[PET-OMat-S+D3(BJ) (machine-learned potential)] triclinic Mo4S6TeSe [P1, #1]: volume = 18.6 Å³/atom
[HSE06] monoclinic Zn2Ge3O8 [C2/m, #12]: lattice constant a = 9.841 Å, b-axis length = 5.691 Å, length of lattice vector c = 4.920 Å, ρ = 5.867 g/cm3, mean nearest-neighbour distance = 1.885 Å, angle β between the conventional lattice vectors a and c = 101.7 deg; vs measured: Zn2Ge3O8 (ordered spinel, P4332): density = 5.72 g/cm³ (X-ray density)
[HSE06] hexagonal VAl5 intermetallic [P6322, #182], (10-10) face, 4.2 Å thick (remark: doubtful): near-EF spin polarization = -10.12 %
[vdW-DF2] tetragonal niobium molybdenum silicide Nb2MoSi2 [P4/mbm, #127]: average DOS within approximately ±0.4 eV of the Fermi level = 0.683 states/eV per atom
[GW (G0W0@HSE06)] Ca2AlCrF10 [P-1]: calculated energy band gap = 8.48 eV
[PBEsol] SrGaN [P4/nmm]: lowest zone-centre optic mode frequency (negative when imaginary) = 65.16 cm^-1
[r2SCAN+SOC] hexagonal GeSb4Te7 [P-3m1, #164], substitutional Si impurity at the Sb site (site 1 of 2), 1 out of 16 (remark: doubtful: it includes the strain energy of another functional's geometry): substitution energy = 0.84 eV
[HSE03] tetragonal vanadium oxide VO2 (100) surface [I4/m, #87], 10.0 Å thick: maximum site-projected spin moment = 0.910 Bohr magnetons
[WC] Nb4Pt [Fmmm], (100) surface, 3.4 Å film (remark: doubtful: it includes the strain energy of another functional's geometry): surface energy = 2.75 J/m2
[vdW-DF-cx] monoclinic SnGeSSe3 [C2/m, #12], neutral Se-on-Sn antisite defect, supercell size: 24 atoms: calculated E_LUMO − E_HOMO = 0.151 eV
[mBEEF] Ta2VO6 [P42/mnm], Pb substituting for Ta, 1 in 8 (remark: not the ground state): net μ_spin per cell = 8.999 Bohr magnetons, maximum site-projected spin moment = 2.189 Bohr magnetons
[HISS] monoclinic Zr2Sn3S5Se5 [Cm, #8], 2D sheet, 1-layer slab: EA = 5.78 eV
[N12-SX] monoclinic titanium hafnium platinum selenide TiHf2PtSe8 [P2/m, #10]: calculated energy band gap = 0.54 eV
[LAK] cubic Li4Hf3TiRh4Pb4 [P-43m, #215]: volume = 17.5 Å³/atom
[r2SCAN+D3(BJ)] monoclinic SbSI [C2/m, #12], neutral interstitial He, 36-atom supercell, elemental reference states: formation energy = 0.37 eV
[r²SCAN] GdMnO3 [Pnma] (remark: not the ground state): volume = 11.4 Å³/atom; vs measured: volume = 11.59 Å³/atom (diffraction)